Simulation summary

Calculations on Ca4AsS2Cl (space group I4/mmm, no. 139) with r²SCAN yield a calculated smallest valence-to-conduction band gap at the same k-point of 1.755 eV.

With GW (G₀W₀@r²SCAN), we obtain for C2H12F6N6Ti (space group C2/m, no. 12) a calculated smallest valence-to-conduction band gap at the same k-point of 7.076 eV.

With LDA, we obtain for 2H-YCuO2 (space group P63/mmc) (-4.5% biaxial strain in the (0001) plane) a calculated smallest valence-to-conduction band gap at the same k-point of 2.684 eV.

With HSE, we obtain for sodium pyrosilicate (Na6Si2O7) (space group C2/m, no. 12) a calculated smallest valence-to-conduction band gap at the same k-point of 4.158 eV.

Calculations on C13H11Br2N2Sb (space group Cm, no. 8) (-1% (001) biaxial strain) with DD-r²SCANH yield a calculated smallest valence-to-conduction band gap at the same k-point of 4.248 eV.

With HSE, we obtain for Ga4Al3Sb2As5 (space group R3m, no. 160) a calculated smallest valence-to-conduction band gap at the same k-point of 0.634 eV.

With LDA, we obtain for Sn2MgO3 (space group Pmn2_1, no. 31) a calculated smallest valence-to-conduction band gap at the same k-point of 1.293 eV.

With GGA-PBEsol, we obtain for Rb3BiAs6Se12 (space group P-3) (on the lattice of K3BiAs6Se12) a calculated smallest valence-to-conduction band gap at the same k-point of 1.418 eV.

Experiment gives unstrained AgAlS2 (I-42d) a band gap of 3.13 eV (single crystal, room-temperature gap). With B1WC, we obtain for chalcopyrite AgAlS2 (space group I-42d) (+2% biaxial strain in the (100) plane, other dimensions held) a calculated smallest valence-to-conduction band gap at the same k-point of 2.916 eV.

Calculations on zinc cyanamide (ZnCN2) (space group P6_3/mmc, no. 194) with GW (G₀W₀@HSE06) yield a calculated smallest valence-to-conduction band gap at the same k-point of 4.186 eV.

Measurements on ZrSe2 (P-3m1) find a smallest direct gap of 1.61 eV. Calculations on ZrSe2 (space group R-3m) with HLE17 yield a calculated smallest valence-to-conduction band gap at the same k-point of 1.283 eV.

With r²SCAN+D3(BJ), we obtain for H2HgF4 (space group C2/m, no. 12) a calculated smallest valence-to-conduction band gap at the same k-point of 3.124 eV.